First-principles data

compound; space group; system; method; remark; result; measured
monoclinic TiMo2SnS8; C2/m, monoclinic; -; LDA; doubtful: it includes the strain energy of another functional's geometry; formation energy -0.81 eV per atom; -
WSi2 (tungsten disilicide); -; film, in (110) orientation,, ~11 Å thick, outermost W replaced by Ta; PBEsol; -; work function 3.87 eV; -
hexagonal TaNb2P3; P-6m2, hexagonal; neutral P-on-Nb antisite (P_Nb), calculated in a cell of 24 atoms; PBE; -; "mean outward shift of the defect site's first shell of neighbours 0.029 Å; largest shift of a host atom 0.077 Å"; -
BiSbSeTe2; C2/m; sheet, 2 layers; LDA; -; ionization potential 5.18 eV; -
Ta2Nb2TeSe7; -; two-dimensional structure; PBE; -; calculated band gap 0.00 eV; -
BaSrRuO4; I4mm; (100) surface, 7.8 Å film; PBEsol; -; work function 2.86 eV; -
tetragonal MgHgS2; P-4m2, tetragonal; -; PBEsol; -; mean electron effective mass 0.15 electron masses; -
cubic CsRbPtI6; F-43m, cubic; -; PET-MAD-S 1.6 (machine-learned potential); -; bulk modulus 10 GPa; -
monoclinic Ti2GeSi3; C2, monoclinic; (100) surface plane, film thickness 6.3 Å; RPBE; -; density of states within about 0.2 eV of the Fermi level 0.632 states/eV per atom; -
orthorhombic SiGeC14; Imm2, orthorhombic; -; PBEsol; -; hole mass (harmonic mean over directions) 0.536 m_e; -
chalcopyrite MgSiAs2; I-42d; (110) surface, 10.5 Å film; PBEsol; -; calculated smallest direct gap 0.902 eV; bulk MgSiAs2 (I-42d): optical gap 1.83 eV (at an unstated temperature)
rhombohedral molybdenum diboride; -; (11-20) surface plane, film thickness 6.0 Å; PBEsol; -; calculated band gap 0.00 eV; bulk MoB2 (hexagonal, P6/mmm): band gap 0 eV (metallic, no gap)
rhombohedral Ag2Mg2CO; R3m, rhombohedral; P substituting for C (P_C), -0.8% biaxial strain in the (0001) plane (indexed on the ordered cell), 1 in 4; PET-OMAD-S (machine-learned potential); -; substitution energy -2.27 eV; -
zinc-blende cadmium oxide; -; neutral Cd interstitial (Cd_i), O-rich case, periodic cell with 32 atoms; r²SCAN+rVV10; doubtful: it includes the strain energy of another functional's geometry; formation energy 3.33 eV; -
HfFe2; Fd-3m; Zr substituting for Hf, 1 in 8; PBEsol; -; "density of states within about 0.4 eV of the Fermi level 0.888 states/eV per atom; spin polarisation near the Fermi level -9.45 %; net spin moment of the cell 24.35 μB; largest spin moment on one atom 1.755 μB"; -
orthorhombic SiGe; Pmma, orthorhombic; (001) surface plane, hydrogen-terminated film, 11.2 Å thick; PBE; -; calculated smallest direct gap 1.161 eV; -